r²SCAN gives fluorite-type PtAl2 (space group Fm-3m) a resistivity at 300 K of 6.9 μΩ cm.
r²SCAN predicts that gamma-titanium aluminide has a resistivity at 300 K of 17.1 μΩ cm. In experiments on TiAl (phase not stated), the resistivity is 48.5 μΩ cm (fused sample).
GGA-PBEsol gives Cu5Ca (space group P6/mmm, #191) a resistivity at 300 K of 5.7 μΩ cm.
GGA-PBEsol gives Sn2Cu3Pd3 (space group P-6m2, #187) a resistivity at 300 K of 14.4 μΩ cm.
GGA-PBEsol gives rock-salt LaSe (space group Fm-3m) a resistivity at 300 K of 18.4 μΩ cm. Measurements on it find a resistivity of 50 μΩ cm (NaCl type).
GGA-PBEsol predicts that L12 Al3Lu (remark: doubtful) has a resistivity at 300 K of 7.3 μΩ cm.
GGA-PBEsol gives rocksalt zirconium monocarbide (at 2 GPa) a resistivity at 300 K of 15.4 μΩ cm. In experiments on ZrC (cubic, Fm-3m) at ambient pressure, the resistivity is 43 μΩ cm.
GGA-PBEsol gives Al (aluminum) (space group Fm-3m, #225) (+1.6% biaxial strain in the (111) plane) a resistivity at 300 K of 2.5 μΩ cm. When unstrained Al (Fm-3m) is measured, the resistivity is 2.7 μΩ cm.
r²SCAN predicts that Mo2NbZr (space group Fm-3m, #225) has a resistivity at 300 K of 12.9 μΩ cm.
r²SCAN gives hexagonal rhenium diboride (space group P63/mmc, #194) (at 4 GPa) a resistivity at 300 K of 5.8 μΩ cm.
GGA-PBEsol predicts that face-centered tetragonal indium has a resistivity at 300 K of 7.7 μΩ cm. Experiment gives it a resistivity of 8.77 μΩ cm (295 K).
GGA-PBEsol gives MoP (space group P-6m2) (+1.6% uniaxial strain along [0001]) a resistivity at 300 K of 10.6 μΩ cm.
r²SCAN gives alpha-Ta2C (space group P-3m1) (at 9 GPa) a resistivity at 300 K of 12.6 μΩ cm. Experimentally, Ta2C (P-3m1) at ambient pressure has a resistivity of 49 μΩ cm (293 K).
r²SCAN predicts that TaP (tantalum phosphide) (space group P-6m2, #187) (remark: doubtful) has a resistivity at 300 K of 19.7 μΩ cm. Experimentally, TaP (I41md) has a resistivity of 77.98 μΩ cm (single crystal, in the basal plane, 300 K, dc transport in a PPMS).
GGA-PBEsol gives Mo3Ti (space group P4/mmm, #123) a resistivity at 300 K of 6.9 μΩ cm.
GGA-PBEsol gives fluorite-type PtGa2 (space group Fm-3m) (+1% biaxial strain in the (110) plane) a resistivity at 300 K of 11.3 μΩ cm. Measurements on unstrained PtGa2 (Fm-3m) find a resistivity of 19.05 μΩ cm (single crystal, 293 K, four-probe).